Calculated properties

Compound & Symmetry & Case & observed & Theory & Remark & Average volume per atom [Å³/atom] \\
\hline
L10 NiFe & P4/mmm & - & volume 11.49 Å³/atom (diffraction) & r2SCAN & - & 11.1 \\
Ni3Ag3Al2 & Pmm2 & -1% biaxial strain in the (001) plane & - & LDA & - & 13.1 \\
bcc strontium & - & - & Sr (Fm-3m): volume 56.32 Å³/atom (diffraction) & PBEsol & - & 51.2 \\
TiNbMo$_4$ & P2/m & external pressure of 6 GPa & - & PET-OMAD-S (machine-learned potential) & - & 15.2 \\
Ta$_2$Ru$_2$RhCo$_3$ & C2/m & - & - & MACE-MPA-0 (machine-learned potential) & - & 13.6 \\
Sc$_4$N$_3$F$_3$ & C2 & uniaxial [100] strain of +1% & - & PBEsol & - & 12.7 \\
silica & I-4 & under biaxial strain of -1.5% in the (110) plane & unstrained SiO2 (P3221): volume 12.54 Å³/atom (diffraction) & PET-OMAD-S (machine-learned potential) & - & 15.8 \\
PX-phase PTO & - & under biaxial strain of -0.75% in the (110) plane & unstrained PbTiO3 (I4/m): volume 14.65 Å³/atom (293 K, diffraction) & MACE-MPA-0 (machine-learned potential) & - & 15.3 \\
SiGe & P3m1 & under biaxial strain of +1.6% in the (0001) plane & - & PET-OMAD-S (machine-learned potential) & - & 21.8 \\
magnesium plumbide & Fm-3m & uniaxial [110] strain of +2% & unstrained Mg2Pb (Fm-3m): volume 26.38 Å³/atom (293 K, diffraction) & EAM (force field) & - & 30.6 \\
BiRuLa$_2$O$_6$ & R3 & external pressure of 5 GPa & - & PBE & - & 14.3 \\
NiAs-type chromium antimonide & - & - & volume 19.88 Å³/atom (diffraction) & PBE & - & 20.4 \\
Sn$_2$SiGeS$_4$Se$_4$ & C2 & - & - & PET-OMat-S+D3(BJ) (machine-learned potential) & doubtful: it relaxed to a cell whose proportions differ from the given one's by over 8% & 26.1 \\
AlYLu2O6 & R32 & - & - & SevenNet-l3i5+D3(BJ) (machine-learned potential) & - & 13.2 \\
Y2GaN3 & I4/mmm & - & - & PBE & - & 13.4 \\
GeSi4C4Sn & P3m1 & - & - & r2SCAN & - & 13.2 \\
Hf$_2$TaS$_3$Te$_3$ & Cm & - & - & rev-vdW-DF2 & - & 24.6 \\
InGaSeTe & P-3m1 & - & - & PBE+D3(BJ) & - & 29.6 \\
hexagonal BaTiS3 & P63/mmc & at 6 GPa & BaTiS3 (P63/mmc) at ambient pressure: volume 22.92 Å³/atom (diffraction) & LDA & - & 19.6 \\
TiFe$_6$Ge$_6$ & P6/mmm & - & volume 13.37 Å³/atom (diffraction) & PBE & - & 13.6 \\
In$_3$AlAs$_4$ & Pmm2 & - & - & PBE & - & 28.0 \\
Zr$_3$Mo$_3$Bi$_2$ & R32 & under biaxial strain of -1% in the (0001) plane & - & PET-MAD-S 1.6 (machine-learned potential) & - & 19.4 \\
HfNbTi$_2$O$_8$ & Cm & under biaxial strain of -0.75% in the (001) plane & - & SevenNet-l3i5 (machine-learned potential) & - & 13.4 \\
LuYO3 & P3m1 & - & - & PBE & - & 13.4 \\
FeCoSi$_4$ & R-3m & uniaxial [1-100] strain of -2.4% & - & vdW-DF & - & 13.5 \\
K4PbCSe & R3m & - & - & PET-OMat-S+D3(BJ) (machine-learned potential) & - & 36.8 \\
FeAu3 & Pm-3m & - & - & r2SCAN & not the ground state & 16.6 \\
Cu$_6$InAuS$_4$ & R-3 & - & - & PET-OMat-S (machine-learned potential) & - & 16.8 \\
LaAl$_2$NbO$_7$ & Cmcm & - & - & MACE-MPA-0 (machine-learned potential) & - & 12.3 \\
WReS$_2$Se$_2$ & Pm & - & - & r2SCAN+D3(BJ) & - & 19.1 \\
InGa$_5$N$_6$ & R3 & under biaxial strain of +0.8% in the (11-20) plane & - & GFN1-xTB (tight binding) & - & 13.7 \\
titanium monosulfide & R-3m & - & volume 14.86 Å³/atom (diffraction) & PBE & - & 15.2 \\